Simulation summary

formula; space group; system; experiment; theory; remark; result
hexagonal OsB; -; -; bulk modulus = 431 GPa (powder); r2SCAN; -; B_0 379 GPa
Rb3YBr6; R-3, #148; -; -; HSE03; without LO-TO splitting; highest phonon wavenumber at q = 0 (without LO–TO splitting) 183 cm⁻¹
tetragonal BiOBr; P4/nmm, #129; -; band gap = 2.6 eV (approximate value); HSEsol; -; calculated energy gap 3.04 eV
ordered HfSn0.5Ge0.5O4; Cmmm, #65; -; -; DSH; -; calculated lowest direct band-gap energy E_dir 4.800 eV
MgAgBi; P4/nmm, #129; -; -; HSE06; -; ΔH_f -0.18 eV/atom
NaH3N3C3O3Cl; R3m, #160; -; -; r2SCAN; without LO-TO splitting; highest phonon wavenumber at q = 0 (without LO–TO splitting) 3302 cm⁻¹
CaLaNiCu; Amm2, #38; uniaxial [001] strain of -4.5%; -; r2SCAN+SOC; -; calculated energy gap 0.00 eV
Pt4Rh6LiAu; I4/mmm; -; -; PBEsol; -; ΔH_f -0.02 eV/atom
Sc2IrNi3; R-3m, #166; -; -; PBEsol; without LO-TO splitting; highest phonon wavenumber at q = 0 (without LO–TO splitting) 337 cm⁻¹
Ti2V3Cr; R-3m, #166; -; -; RPA@r2SCAN; -; ΔH_f 0.04 eV/atom
Nb3Au; P4/mmm, #123; -; Nb3Au (A15, Pm-3n): band gap = 0 eV (a metal, no gap); WC; -; calculated energy gap 0.00 eV
BaCaCdO3; Cmcm, #63; -; -; r2SCAN0; -; calculated lowest direct band-gap energy E_dir 4.490 eV
SrNiSO6; P312, #149; -; -; HISS+SOC; doubtful; CBM effective mass 3.19 m_0
RuPtO4; Cmmm, #65; under biaxial strain of +2.4% in the (001) plane; -; SevenNet-0 (machine-learned potential); without LO-TO splitting; highest phonon wavenumber at q = 0 (without LO–TO splitting) 599 cm⁻¹
Ba2FeTaO6; Fm-3m; on the lattice of Ba2AlTaO6; -; HSE06; -; magnetic moment 0.50 μB/atom
1T-TiS2; P-3m1, #164; -; -; MS-PBEl; -; calculated lowest direct band-gap energy E_dir 0.710 eV
ordered In0.75Ga0.25As; Amm2, #38; -; In0.75Ga0.25As (alloy, F-43m): band gap = 0.57 eV (13 K, photoluminescence); r2SCANh; -; calculated lowest direct band-gap energy E_dir 0.529 eV
ZrSn2S2Se4; P3m1; +2.4% uniaxial strain along [0001]; -; HSEsol; -; calculated lowest direct band-gap energy E_dir 1.565 eV
MgO2; Pa-3, #205; under biaxial strain of -1.5% in the (001) plane; -; HSE06; -; volume 9.2 Å3/atom
isoferroplatinum (FePt3); -; uniaxial [110] strain of +3%; -; HSE06; not the ground state; wavenumber of the lowest-lying optical phonon at the Brillouin zone centre (negative if imaginary) 96.34 cm⁻¹
ordered Zn0.2Hg0.8Se; I-4m2, #119; -; -; PBEsol; doubtful; "κ_l,avg (300 K) 1.046 W/m-K; lattice thermal conductivity perpendicular to the c axis at 300 K 1.158 W/m-K; mean κ_lat of the monoisotopic crystal at T = 300 K 1.051 W/m-K"
magnetite (Fe3O4); -; at 5 gigapascals; Fe3O4 (inverse spinel (magnetite), Fd-3m) at ambient pressure: saturation moment per atom = 0.581 μB (0 K); PBEsol; doubtful: the run may have ended in a false, metastable or unconverged electronic or spin state; magnetic moment 0.86 μB/atom
Ta2O5; Cmmm, #65; starting from the P2/m structure; Ta2O5 (Pmmm): volume = 12.73 Å³/atom (diffraction); PBEsol; -; volume 13.8 Å3/atom
Ba2Ga2Al2Se5S3; P1; -; -; LDA; doubtful: it includes the strain energy of another functional's geometry; ΔH_f -1.26 eV/atom
ordered Zn0.25Hg0.75Te; Amm2, #38; -; -; r2SCAN; -; volume 33.7 Å3/atom
Sr3OS2; P-3m1, #164; -; -; LDA; -; calculated energy gap 2.06 eV
wurtzite InN; P63mc; -1.6% uniaxial strain along [11-20]; -; PET-MAD-S 1.6 (machine-learned potential); -; "energy relative to the unstrained structure 1.894 meV atom⁻¹; longitudinal stress in uniaxial tension (+) or compression (−) -2.486 GPa"
Cs2KOI; P4/mmm, #123; -; -; r2SCAN+D4; doubtful: the cell and its end members may not have kept one structure; formation energy referenced to the Pm-3m phases of K3OI and Cs3OI 17.90 meV atom⁻¹
LiNbCu4; F-43m; -; -; vdW-DF-cx; -; ΔH_f 0.16 eV/atom
YRhPtPd; Pmmm; -; -; HSE06; -; ΔH_f -0.90 eV/atom
LiSi2Sb3; Imm2; -; -; SevenNet-l3i5 (machine-learned potential); -; ΔH_f 0.01 eV/atom
TaCuAl; I4mm; -; -; r2SCAN; -; volume 14.6 Å3/atom